Simulation summary

| crystal | space group | case | method | mean atomic volume [A^3/atom] | observed |
|---|---|---|---|---|---|
| orthorhombic Al2NbRu3 | Cmmm, No. 65 | - | HSEsol | 13.7 | - |
| tetragonal F2Mn2OSr2Te2 | I4/mmm, No. 139 | -1% [110] uniaxial strain | CHGNet 0.3.0 (machine-learned potential) | 21.7 | - |
| cubic NbTi | Fd-3m, No. 227 | - | HSE12s | 17.5 | - |
| Zr2SbS | R3m | - | MACE-MPA-0 (machine-learned potential) | 20.6 | - |
| monoclinic NbSi2Ta2Zr | Cm, No. 8 | - | DFT (PBEsol) | 16.5 | - |
| cubic IrNbTaTi | F-43m, No. 216 | - | r²SCAN+SOC | 16.2 | - |
| NaLiZrSe3 | C2/m | - | DFT (PBEsol) | 21.8 | - |
| monoclinic As2HgMgP2Sn2 | C2, No. 5 | - | hybrid DFT (HSE06) | 26.5 | - |
| tetragonal MoNTa | P4/nmm, No. 129 | - | optPBE-vdW | 12.6 | volume = 12.34 Å³/atom (diffraction) |
| hexagonal MoTe4V | P-6m2, No. 187 | - | r²SCAN+rVV10 | 25.9 | - |
| hexagonal trilithium bismuthide (Li3Bi) | P63/mmc, No. 194 | - | hybrid DFT (HSE06) | 20.8 | - |
| rhombohedral Al2CuRu | R3m, No. 160 | - | OFR2 | 13.7 | - |
| trigonal C4GeMoW2 | P3m1, No. 156 | under biaxial strain of +1% in the (11-20) plane | PET-OMat-S (machine-learned potential) | 12.9 | - |
| LuScCu4O8 | I-4 | - | DFT (PBEsol) | 10.1 | - |
| HfNbS2Te2 | P3m1 | - | r²SCAN+rVV10 | 25.2 | - |
| orthorhombic ClP3 | Cmc21, No. 36 | - | rVV10 | 21.4 | - |
| orthorhombic CGe3Sn4 | Amm2, No. 38 | - | PET-OMAD-S (machine-learned potential) | 25.0 | - |
| hcp Cd | P63/mmc | -1.5% uniaxial strain along [11-20] | DFT (r2SCAN) | 22.0 | unstrained Cd (P63/mmc): volume = 21.59 Å³/atom (diffraction) |
| GaAl3P3As | Pm | - | optB88-vdW | 21.4 | - |
| rhombohedral Cd4HgSeTe4 | R3m, No. 160 | under biaxial strain of -0.75% in the (0001) plane | DFT-LDA | 32.1 | - |
| monoclinic As3Au4Ca4P | Cm, No. 8 | - | PET-OMat-S+D3(BJ) (machine-learned potential) | 21.2 | - |
| Ag5Cu3 | P4/mmm | -0.75% uniaxial strain along [110] | DFT (PBEsol) | 14.7 | - |
| tetragonal perovskite lead titanium oxide | - | under biaxial strain of +3% in the (100) plane | DFT (PBEsol) | 13.2 | unstrained PbTiO3 (P4mm): volume = 12.67 Å³/atom (158 K, diffraction) |
| trigonal At2Cd | P-3m1, No. 164 | - | HSE06+D3 | 39.6 | - |